| Crystal | Symmetry | System | Functional | Result | experiment |
|---|---|---|---|---|---|
| Au5Zn4Ge | P4/mmm, #123 | - | DFT-HSE06 | calculated Eg 0.00 eV | - |
| HgGaTe2 | I4/mcm, #140 | - | PET-MAD-S 1.6 (machine-learned potential) | ΔHf -0.17 eV atom⁻¹ | - |
| manganese(III) sulfide (Mn2S3) | R-3c, #167 | at 4.5 GPa | DFT-PBEsol | calculated Eg 0.00 eV | - |
| nickel monosilicide (NiSi) | Pmmn, #59 | [001], [010] shear strain component = +2.25% | N12-SX | calculated Eg 0.00 eV | unstrained NiSi (Pnma): band gap 0 eV (a metal, no gap) |
| Cs2PdIClBr2 | Pm | - | DFT-PBEsol | polycrystalline shear wave velocity 1.190 km/s; θD from the mean sound velocity 114.2 K | - |
| HgMoIr2 | P4/mmm, #123 | - | DFT-PBEsol | B0 242 GPa | - |
| Cd5ZnS2Te4 | P3m1, #156 | - | PET-MAD-S 1.6 (machine-learned potential) | wavenumber of the lowest-lying optical phonon at the Brillouin zone centre (negative if imaginary) 18.45 cm^-1 | - |
| In2AsB2P5 | I-4m2, #119 | - | DFT-PBEsol | volume per atom 17.8 Å³ per atom | - |
| PdNiIn2Bi | P3m1, #156 | (10-10) biaxial strain, ε = +2.25% | DFT-r2SCAN | volume per atom 21.0 Å³ per atom | - |
| ScTaRuIn | P4mm, #99 | - | BEEF-vdW | wavenumber of the lowest-lying optical phonon at the Brillouin zone centre (negative if imaginary) 84.86 cm^-1 | - |
| BeMg4S5 | R3m, #160 | - | DFT-PBEsol | hole effective mass mh* harmonically averaged over directions 0.678 m₀ | - |
| Cu2Ag | I4/mmm, #139 | - | TM | density of states within about 0.2 eV of the Fermi energy 0.288 states/eV per atom; average Fermi velocity 10.10 10⁵ m/s | - |
| Mg2BeCd3Se6 | P3m1 | - | DFT-PBEsol | θD from the mean sound velocity 205.8 K | - |
| TiVCr2N4 | P2/m, #10 | - | DFT-r2SCAN | crystallographic density Dx 5.848 g cm⁻³; mean nearest-neighbor separation 2.072 angstrom; unit-cell parameter a 5.125 angstrom; lattice constant b 5.937 angstrom; c-axis lattice parameter 7.246 angstrom; β (conventional cell) 90.05 degrees | - |
| Nb2Co2Al | Immm, #71 | - | DFT-PBEsol | B0 207 GPa | - |
| Na5InF8 | R-3m, #166 | initialized in the C2/m phase | DFT-PBEsol | ΔHf -2.66 eV atom⁻¹ | - |